According to GFN1-xTB (tight binding), 27R-SiC ((0001) biaxial strain, ε = +0.8%) has a volume of 11.4 Å³/atom. As measured, unstrained SiC (27-layer polytype, R3m) has a volume of 10.34 Å³/atom (diffraction).

At the r2SCAN+rVV10 level, CrGa (P2_13) (remark: not the ground state; doubtful) shows a density of states within about 0.2 eV of the Fermi level of 0.898 states/eV per atom.

According to DFT (PBEsol), Ga2Al3PSb4 (R3m) ([0001]–[11-20] shear strain: +4.5%) has an energy relative to the unstrained cell of 4.803 meV/atom and a shear stress of 1.265 GPa.

According to SG4, LiSr2AgO4 (P4/mmm) (remark: without LO-TO splitting) has a highest zone-center phonon of 577 cm-1.